Q: What does rev-vdW-DF2 give for an atomically thin sheet of SnSb<sub>2</sub>Te<sub>4</sub> (space group R-3m, #166) (2 layers thick)?
A: The electron affinity is 4.50 eV.

Task: estimate the PBE result for a film, in (001) orientation, of ZrC (t ≈ 12 Å, outermost Zr atoms replaced with Ta).
Answer: mean nearest-neighbor separation 2.201 Å, separation of the outermost nuclei along the surface normal 9.253 Å and nearest-neighbor distance between a substituted site and the rest of the film 2.030 Å

Task: estimate the HSE06 result for Hf<sub>2</sub>TiVO<sub>8</sub> (space group P2/m, #10) (remark: doubtful).
Answer: calculated largest energy gap near the Fermi level 2.842 eV

Q: What does PBE give for a neutral Au monovacancy (next to 12 Au) in AgAu<sub>7</sub> (space group Fm-3m, #225) (simulation box of 32 atoms) (remark: doubtful)?
A: The near-Fermi-level density of states (DOS, window half-width ≈ 0.4 eV) is 0.285 states/eV per atom.

Q: What does r2SCAN give for a neutral As monovacancy (site 5 of 6) in Zr<sub>2</sub>As<sub>3</sub>P (space group Pm, #6) (pure-element reservoirs, 24-atom supercell) (remark: doubtful: it includes the strain energy of another functional's geometry)?
A: The defect formation energy is 2.50 eV.

Task: estimate the vdW-DF-C09 result for AgIn (space group C2/m).
Answer: calculated band gap 0.00 eV

Task: estimate the RPBE result for a (110) film of InN (about 8 Å thick, with Al for the outermost In).
Answer: near-Fermi-level density of states (DOS, window half-width ≈ 0.2 eV) 0.245 states/eV per atom

Q: What does PBEsol give for a P atom occupying a S lattice site in a sheet of Ge<sub>2</sub>SSe (12.5% P-doped, at an in-plane biaxial strain of -1.2%)?
A: The electron work function is 4.84 eV.

Q: What does r2SCAN give for a (100) slab of orthorhombic ordered Y2Se0.5S0.5Te2 (space group #44) (6.7 Å film) (remark: doubtful: it includes the strain energy of another functional's geometry)?
A: The surface formation energy is 0.69 J m⁻².

Task: estimate the revTPSS result for InAl6P5As2 (space group Imm2).
Answer: calculated largest energy gap near the Fermi level 1.184 eV and calculated HOMO-LUMO energy gap ΔE<sub>HL</sub> 1.184 eV

In experiments on K (Im-3m), the volume is 71.77 Å³/atom (66 K, diffraction).
Task: estimate the PBEsol result for bcc K (remark: doubtful).
Answer: volume 70.7 Å3/atom

Task: estimate the PBE result for the (100) facet of RuAl<sub>2</sub> (space group I4/mmm, #139) (4.7 Å thick).
Answer: electron work function 4.36 eV

Task: estimate the SCAN result for a neutral C monovacancy in Si<sub>2</sub>CGe (space group P-4m2, #115) (pure-element reservoirs, 32-atom supercell) (remark: doubtful: it includes the strain energy of another functional's geometry).
Answer: defect formation energy 1.13 eV

Task: estimate the SevenNet-0 (machine-learned potential) result for neutral Ir on the Re site in Hf<sub>2</sub>ReIr (space group Fm-3m, #225) (pure-element reservoirs, 32-atom supercell).
Answer: defect formation energy -1.13 eV

Experiment gives bulk SiO2 (phase not stated) a band gap of 9.1 eV (298 K).
Q: What does PBEsol give for the (100) facet of SiO<sub>2</sub> (space group I4<sub>1</sub>/amd, #141) (5.3 Å thick)?
A: The calculated band gap is 3.92 eV.

Q: What does PBE give for W<sub>4</sub>Mo (space group C2/m, #12)?
A: The near-Fermi-level density of states (DOS, window half-width ≈ 0.2 eV) is 0.489 states/eV per atom.